Computed values

According to r2SCAN and r2SCAN+rVV10, Ge2SiSe4 in P21/c has a static dielectric constant of 21.4. According to r2SCAN meta-GGA, double perovskite Sr2TbRuO6 (600 K) has a frequency below which heat is carried (50%) of 60 cm-1 and a frequency below which heat is carried (90%) of 184 cm-1. At the r2SCAN meta-GGA level, Cd4BeS5 in #82 shows a refractive indices for light polarised (across c) of 2.333 and a refractive indices for light polarised (along c) of 2.341. At the r2SCAN meta-GGA level, ScNi in #221 shows an electron phonon coupling lambda of 0.27, a three lowest branches share of lambda of 69 %, a superconducting temperature of 0.00 K, a superconducting temperature anisotropic of 0.00 K, a Sommerfeld coefficient with phonon enhancement of 3.9 mJ/(K² mol of formula units) and a states of both spins at Fermi level of 0.65 per eV per atom. According to r2SCAN + spin-orbit coupling, electrons in CuNbS3 in #62 (remark: The undoped crystal's own electrons and holes change the coefficient by 10 μV/K or more up to 10¹⁹ per cm³ at 600 K and up to 10²⁰ at 900 K, and the second set's often at heavier doping and lower temperature too. Those values, of which some even have their sign reversed, hang on the gap, and on giving electrons and holes the same relaxation time. r2SCAN usually makes a gap too narrow. HSE06 gives these bands a gap of 1.01 eV) has a highest power factor over relaxation time (300 K) of 11 ×10¹⁰ W/(m K² s), a highest power factor over relaxation time (600 K) of 23 ×10¹⁰ W/(m K² s) and a highest power factor over relaxation time (900 K) of 33 ×10¹⁰ W/(m K² s). At the r2SCAN + spin-orbit coupling level, holes in ordered Ga0.25Al0.75N in #215 shows a Seebeck coefficient at 600 K (doping 1e+18 per cm³) of 804 μV/K, a Seebeck coefficient at 600 K (doping 1e+19 per cm³) of 606 μV/K, a Seebeck coefficient at 600 K (doping 1e+20 per cm³) of 408 μV/K and a Seebeck coefficient at 600 K (doping 1e+21 per cm³) of 214 μV/K. According to r2SCAN+U, CoUO4 in #74 has a volume of 12.3 Å³/atom. Experimentally, it has a volume of 12.23 Å³/atom (diffraction). At the r2SCAN+rVV10 level, CdAs2 (cadmium diarsenide) in #98 shows a rms displacement at 298 K (Cd, c) of 0.107 Å, a rms displacement at 298 K (Cd, perpendicular to c) of 0.147 Å, a rms displacement at 298 K (As, c) of 0.098 Å and a rms displacement at 298 K (As, perpendicular to c) of 0.103 Å.